Calculated properties

According to PBEsol, ordered Si0.875Ge0.125 (Cm) has a cell length a of 14.35 angstrom, a b of 3.845 angstrom, a c-axis lattice parameter of 6.657 angstrom, a mass density of 2.749 g/cc, an average nearest-neighbour interatomic distance of 2.353 angstrom and a lattice parameter β (conventional cell) of 117.6 °.

At the PBEsol level, ordered Sc0.25Ga0.25Al0.5N (Pm) (under biaxial strain of +3% in the (010) plane) shows a cell length a of 5.293 angstrom, a b of 3.159 angstrom, a c-axis lattice parameter of 5.767 angstrom, a mass density of 3.870 g/cc, an average nearest-neighbour interatomic distance of 1.945 angstrom and a shortest bond length from Al to its first coordination sphere of 1.912 angstrom.

According to PBE, MnSnBi (Fmmm) (under biaxial strain of -2.25% in the (010) plane) has a cell length a of 5.492 angstrom, a b of 9.978 angstrom, a c-axis lattice parameter of 9.654 angstrom, a mass density of 9.607 g/cc, an average nearest-neighbour interatomic distance of 2.876 angstrom and a shortest bond length from Mn to its first coordination sphere of 2.746 angstrom.

According to r2SCAN+D3(BJ), ordered W0.5Mo0.5SeTe (P-6m2) has a cell length a of 3.408 angstrom, a c-axis lattice parameter of 13.62 angstrom, a mass density of 8.394 g/cc and an average nearest-neighbour interatomic distance of 2.626 angstrom.

According to PBEsol, a 2D slab of ordered Cd0.25Mg0.75O has a cell length a of 4.060 angstrom, a b of 7.776 angstrom, an average nearest-neighbour interatomic distance of 1.992 angstrom and a vertical distance between the top and bottom atoms of 1.103 angstrom.

At the PBEsol level, LaLuAl2O6 (R32) (under biaxial strain of -1.2% in the (0001) plane) shows a cell length a of 5.221 angstrom, a c-axis lattice parameter of 12.88 angstrom, a mass density of 7.597 g/cc, an average nearest-neighbour interatomic distance of 1.958 angstrom, a shortest bond length from La to its first coordination sphere of 2.355 angstrom and a maximum distance from La to its first-shell neighbors of 2.355 angstrom.

According to r2SCAN, CuPt-ordered Ga0.5Al0.5As (0.5 GPa) has a cell length a of 4.003 angstrom, a c-axis lattice parameter of 19.61 angstrom, a mass density of 4.514 g/cc, an average nearest-neighbour interatomic distance of 2.450 angstrom, a shortest bond length from Ga to its first coordination sphere of 2.452 angstrom and a maximum distance from Ga to its first-shell neighbors of 2.454 angstrom.

At the PBE level, zinc metasilicate (ZnSiO3) (R32) (+2.4% [0001] uniaxial strain) shows a cell length a of 4.949 angstrom, a c-axis lattice parameter of 13.20 angstrom, a mass density of 5.032 g/cc, an average nearest-neighbour interatomic distance of 1.861 angstrom, a shortest bond length from Si to its first coordination sphere of 1.809 angstrom and a maximum distance from Si to its first-shell neighbors of 1.875 angstrom. In experiments on unstrained ZnSiO3 (ilmenite, R-3), the density is 5.253 g/cm³ (X-ray density, powder X-ray diffraction).

At the LDA level, Fe3Co4Pt (I4/mmm) shows a cell length a of 3.814 angstrom, a c-axis lattice parameter of 12.22 angstrom, a mass density of 11.18 g/cc and an average nearest-neighbour interatomic distance of 2.398 angstrom.

According to r2SCAN, ordered In0.5Al1.5O3 (Cm) has a cell length a of 12.25 angstrom, a b of 3.038 angstrom, a c-axis lattice parameter of 5.813 angstrom, a mass density of 4.593 g/cc, an average nearest-neighbour interatomic distance of 1.816 angstrom and a lattice parameter β (conventional cell) of 102.9 °.

At the PBE level, W2MoO9 (P4/mmm) shows a cell length a of 3.830 angstrom, a c-axis lattice parameter of 11.49 angstrom, a mass density of 5.988 g/cc and an average nearest-neighbour interatomic distance of 1.914 angstrom.

At the PBEsol level, zinc-blende CdTe (F-43m) shows a cell length a of 6.470 angstrom, a mass density of 5.886 g/cc, an average nearest-neighbour interatomic distance of 2.802 angstrom, a shortest bond length from Te to its first coordination sphere of 2.802 angstrom and a maximum distance from Te to its first-shell neighbors of 2.802 angstrom. In the lab, CdTe (F-43m) shows a = 6.477 Å (cubic) and a density of 5.86 g/cm³ (300 K).

According to r2SCAN, ordered Cd0.25Hg0.25Zn0.5S (P3m1) (under biaxial strain of +2% in the (0001) plane) has a cell length a of 4.049 angstrom, a c-axis lattice parameter of 26.05 angstrom, a mass density of 5.135 g/cc, an average nearest-neighbour interatomic distance of 2.412 angstrom, a shortest bond length from Cd to its first coordination sphere of 2.520 angstrom and a maximum distance from Cd to its first-shell neighbors of 2.545 angstrom.

According to r2SCAN+D3(BJ), t-selenium (under biaxial strain of +3% in the (0001) plane) (remark: doubtful) has a cell length a of 4.454 angstrom. When unstrained Se (hexagonal, P3121) is measured, a = 4.364, c = 4.959 Å (299 K, X-ray diffraction).

According to PBE+U, cobalt metasilicate (CoSiO3) (R-3) has a cell length a of 4.784 angstrom and a c-axis lattice parameter of 13.94 angstrom.

At the PBEsol level, InSbPAs (Pmm2) (-0.75% biaxial strain in the (010) plane) shows a cell length a of 3.951 angstrom, a b of 5.561 angstrom, a c-axis lattice parameter of 4.037 angstrom, a mass density of 6.412 g/cc, an average nearest-neighbour interatomic distance of 2.715 angstrom and a shortest bond length from P to its first coordination sphere of 2.731 angstrom.

According to PBE, ordered Mg0.75Zn0.25O (R-3m) (under biaxial strain of -1% in the (0001) plane) has a cell length a of 2.992 angstrom, a c-axis lattice parameter of 29.68 angstrom, a mass density of 4.380 g/cc, an average nearest-neighbour interatomic distance of 2.115 angstrom, a shortest bond length from O to its first coordination sphere of 2.102 angstrom and a maximum distance from O to its first-shell neighbors of 2.157 angstrom.

At the PBEsol level, barium stannate (BaSnO3) (Imma) (-1.6% [001] uniaxial strain) shows a cell length a of 5.859 angstrom, a b of 8.284 angstrom, a c-axis lattice parameter of 5.758 angstrom, a mass density of 7.226 g/cc, an average nearest-neighbour interatomic distance of 2.222 angstrom and a shortest bond length from Sn to its first coordination sphere of 2.054 angstrom. In the lab, unstrained BaSnO3 (cubic perovskite, Pm-3m) shows a density of 7.23 g/cm³ (calculated from measured lattice constant).

At the PBE level, GaAl2N3 (P-3m1) shows a cell length a of 2.927 angstrom, a c-axis lattice parameter of 14.37 angstrom, a mass density of 5.163 g/cc, an average nearest-neighbour interatomic distance of 2.064 angstrom, a shortest bond length from N to its first coordination sphere of 2.045 angstrom and a maximum distance from N to its first-shell neighbors of 2.111 angstrom.

According to PBEsol, VPtTe4 (P2/m) (under biaxial strain of -2.4% in the (001) plane) has a cell length a of 5.564 angstrom, a b of 3.736 angstrom, a c-axis lattice parameter of 7.023 angstrom, a mass density of 8.610 g/cc, an average nearest-neighbour interatomic distance of 2.678 angstrom and a shortest bond length from V to its first coordination sphere of 2.686 angstrom.

According to r2SCAN, Ba2YInSe5 (Cmc21) (under biaxial strain of +3% in the (001) plane) has a cell length a of 4.417 angstrom, a b of 19.57 angstrom, a c-axis lattice parameter of 13.05 angstrom, a mass density of 5.140 g/cc, an average nearest-neighbour interatomic distance of 2.822 angstrom and a shortest bond length from Se to its first coordination sphere of 2.531 angstrom. Experimentally, Ba2YInSe5 (Cmc21) has a = 4.252, b = 18.74, c = 13.271 Å (153 K, diffraction, on the paper's own axes).

At the rev-vdW-DF2 level, ordered PdSe1.5S0.5 (P21) (under biaxial strain of +1.5% in the (001) plane) shows a cell length a of 5.974 angstrom, a b of 5.875 angstrom, a c-axis lattice parameter of 6.972 angstrom, a mass density of 6.540 g/cc, an average nearest-neighbour interatomic distance of 2.383 angstrom and a shortest bond length from Se to its first coordination sphere of 2.271 angstrom.

At the PBE level, Cu2MgSiO4 (P-3m1) (9 GPa) shows a cell length a of 2.870 angstrom, a c-axis lattice parameter of 11.55 angstrom, a mass density of 4.907 g/cc, an average nearest-neighbour interatomic distance of 1.830 angstrom, a shortest bond length from Si to its first coordination sphere of 1.877 angstrom and a maximum distance from Si to its first-shell neighbors of 1.877 angstrom.

According to r2SCAN, Y2Sc2InGa2N7 (Imm2) (under biaxial strain of +2% in the (010) plane) has a cell length a of 3.272 angstrom, a b of 4.622 angstrom, a c-axis lattice parameter of 22.77 angstrom, a mass density of 5.979 g/cc, an average nearest-neighbour interatomic distance of 2.236 angstrom and a shortest bond length from In to its first coordination sphere of 2.288 angstrom.

According to rev-vdW-DF2, WCrP2Cl2 (P-6m2) (0.5 GPa) has a cell length a of 2.956 angstrom, a c-axis lattice parameter of 12.79 angstrom, a mass density of 6.324 g/cc, an average nearest-neighbour interatomic distance of 2.441 angstrom, a shortest bond length from Cl to its first coordination sphere of 2.524 angstrom and a maximum distance from Cl to its first-shell neighbors of 2.524 angstrom.

At the rVV10 level, TaNbS4 (P-6m2) (+2.4% biaxial strain in the (0001) plane) shows a cell length a of 3.448 angstrom, a c-axis lattice parameter of 11.93 angstrom, a mass density of 5.437 g/cc, an average nearest-neighbour interatomic distance of 2.523 angstrom, a shortest bond length from Ta to its first coordination sphere of 2.522 angstrom and a maximum distance from Ta to its first-shell neighbors of 2.522 angstrom.

According to PBE, Ta6Mn16Si7 (R-3m) has a cell length a of 8.040 angstrom and a c-axis lattice parameter of 19.60 angstrom.

According to PBE, HfTaNb2Si4 (Pmmm) (20 GPa) has a cell length a of 3.531 angstrom, a b of 4.471 angstrom, a c-axis lattice parameter of 7.418 angstrom, a mass density of 9.324 g/cc, an average nearest-neighbour interatomic distance of 2.553 angstrom and a shortest bond length from Si to its first coordination sphere of 2.540 angstrom.

According to PBE, ordered Mg0.25Cd0.25Zn0.5O (P3m1) (under biaxial strain of -0.5% in the (0001) plane) has a cell length a of 3.337 angstrom, a c-axis lattice parameter of 11.06 angstrom, a mass density of 5.161 g/cc, an average nearest-neighbour interatomic distance of 2.012 angstrom, a shortest bond length from Mg to its first coordination sphere of 1.989 angstrom and a maximum distance from Mg to its first-shell neighbors of 2.012 angstrom.

According to PBE, In2AlPAs2 (Imm2) has a cell length a of 4.191 angstrom, a b of 4.212 angstrom, a c-axis lattice parameter of 17.89 angstrom, a mass density of 4.600 g/cc and an average nearest-neighbour interatomic distance of 2.544 angstrom.

At the PBEsol level, O3-NaRhO2 (R-3m) (-3% biaxial strain in the (0001) plane) shows a cell length a of 3.028 angstrom, a c-axis lattice parameter of 15.68 angstrom, a mass density of 6.317 g/cc, an average nearest-neighbour interatomic distance of 2.117 angstrom, a shortest bond length from Na to its first coordination sphere of 2.341 angstrom and a maximum distance from Na to its first-shell neighbors of 2.341 angstrom. Experiment gives unstrained NaRhO2 (R-3m) a = 3.097, c = 15.527 Å (diffraction).

At the PBEsol level, HfTa2Nb2N5 (I4mm) shows a cell length a of 3.097 angstrom, a c-axis lattice parameter of 22.32 angstrom, a mass density of 12.35 g/cc, an average nearest-neighbour interatomic distance of 2.180 angstrom, a shortest bond length from Nb to its first coordination sphere of 2.195 angstrom and a maximum distance from Nb to its first-shell neighbors of 2.373 angstrom.